Computed values

zinc blende AlSb by vdW-DF-cx (remark: without LO-TO splitting) => highest zone-center phonon frequency 311 cm-1; vs experiment: highest zone-centre phonon 319 cm⁻¹ (infrared reststrahlen reflectivity)
Ruddlesden-Popper Sr2TiO4 [I4/mmm] by revPBE (remark: without LO-TO splitting) => highest zone-center phonon frequency 525 cm-1; vs experiment: highest zone-centre phonon 578 cm⁻¹ (powder, Raman)
zinc-blende InSb [F-43m] by vdW-DF-cx (remark: without LO-TO splitting) => highest zone-center phonon frequency 172 cm-1; vs experiment: highest zone-centre phonon 180 cm⁻¹ (zinc blende, Raman spectroscopy)
rock salt EuS by PBE+D3 (remark: without LO-TO splitting) => highest zone-center phonon frequency 216 cm-1; vs experiment: zone-centre TO phonon 178 cm⁻¹ (300 K)
Ta2AlC MAX phase by r²SCANh (remark: without LO-TO splitting) => highest zone-center phonon frequency 680 cm-1
orthorhombic PdSe2 [Pbca, orthorhombic] by r²SCAN+rVV10, harmonic (remark: without LO-TO splitting) => highest zone-center phonon frequency 266 cm-1; vs experiment: highest zone-centre phonon 271.5 cm⁻¹ (orthorhombic puckered pentagonal layered, 300 K, Raman)
Cu2SnS3 [Cc] by optB86b-vdW (remark: without LO-TO splitting) => highest zone-center phonon frequency 337 cm-1
stibnite Sb2S3 by AM05 (remark: without LO-TO splitting) => highest zone-center phonon frequency 332 cm-1